Simulation summary

Within HSE06, ZnNaRbSe2 (I-4m2, No. 119) is found to have a calculated minimum direct band gap of 2.362 eV.

Within HSE06, AgIn2Sc3Se8 (R3m, No. 160) is found to have a calculated minimum direct band gap of 0.805 eV.

GeS2 (Fdd2) was studied in GGA-PBEsol, where its calculated minimum direct band gap equals 2.426 eV.

AlB2N3 (Imm2, No. 44) (-0.5% uniaxial strain along [010]) was studied in GGA-PBEsol, where its calculated minimum direct band gap equals 3.166 eV.

Within HISS+SOC, ZrGeO4 (Pmn21, No. 31) is found to have a calculated minimum direct band gap of 4.780 eV.

B3As2Sb (Imm2, No. 44) (-1.2% biaxial strain in the (010) plane) was studied in r2SCANh, where its calculated minimum direct band gap equals 1.929 eV.

Sb2Ti4O11 (C2/m) was studied in GGA-PBEsol, where its calculated minimum direct band gap equals 2.332 eV.

Within PBEsol+D3, Al2PSb (P3m1) (at 4 GPa) is found to have a calculated minimum direct band gap of 0.443 eV.

Within rev-vdW-DF2, HgPb4Se2Te3 (R3m, No. 160) is found to have a calculated minimum direct band gap of 0.662 eV.

4H-SiC (+2.4% uniaxial strain along [11-20]) was studied in GFN1-xTB (tight binding), where its calculated minimum direct band gap equals 3.098 eV. Measurements on unstrained SiC (3C, F-43m) find a smallest direct gap of 6.0 eV (298 K).

Within GLLB-SC, Zn3HgTe4 (P-43m, No. 215) is found to have a calculated minimum direct band gap of 1.169 eV.

Within SCAN, Al7ScN8 (P3m1, No. 156) is found to have a calculated minimum direct band gap of 3.349 eV.

Within r2SCAN0, Cd2OS (Cm, No. 8) is found to have a calculated minimum direct band gap of 2.085 eV.

PtO2 (P63mc, No. 186) (+2% biaxial strain in the (0001) plane) was studied in rev-vdW-DF2, where its calculated minimum direct band gap equals 1.774 eV.

Within DSH+SOC, La4S2TeSeH4 (C2/m, No. 12) (+1.5% biaxial strain in the (010) plane, other dimensions held) is found to have a calculated minimum direct band gap of 2.972 eV.

Within HSE06+D3, ZrCl4 (I-42m) (at 2 GPa) is found to have a calculated minimum direct band gap of 5.632 eV.

OsGe (P213, No. 198) was studied in HSE06, where its calculated minimum direct band gap equals 1.015 eV.

Within r²SCAN, SnSSe (P21/m) is found to have a calculated minimum direct band gap of 1.307 eV.

Within HSE06, Zn2MgO3 (I4/mmm, No. 139) (+0.75% biaxial strain in the (001) plane) is found to have a calculated minimum direct band gap of 4.364 eV. In the lab, Zn2MgO3 (alloy, P63mc) shows a band gap of 3.99 eV (film, optical transmission).

InGaAlSb3 (Cc) was studied in LDA (remark: doubtful: the gap is so narrow that the bands may be crossed or inverted), where its calculated minimum direct band gap equals 0.122 eV.

Within rSCAN, Cs2Te (Fm-3m, No. 225) is found to have a calculated minimum direct band gap of 2.523 eV. As measured, Cs2Te (Pnma) has a band gap of 3.3 eV.

ZnCdMg2O4 (I-42m, No. 121) was studied in HSE06, where its calculated minimum direct band gap equals 2.998 eV, its orientationally averaged effective hole mass (harmonic average) equals 0.908 m_0, its Voigt–Reuss–Hill shear modulus equals 40.66 GPa, its polycrystalline Young's modulus (Hill) equals 110.0 GPa, its elastic stiffness constant C11 equals 154.2 GPa and its elastic stiffness constant C12 equals 111.7 GPa.

Within HSE06, Li2Al2Se3Te (C2) is found to have a calculated minimum direct band gap of 3.543 eV.

SiAsS (P-1, No. 2) was studied in DD-r2SCANH, where its calculated minimum direct band gap equals 2.974 eV.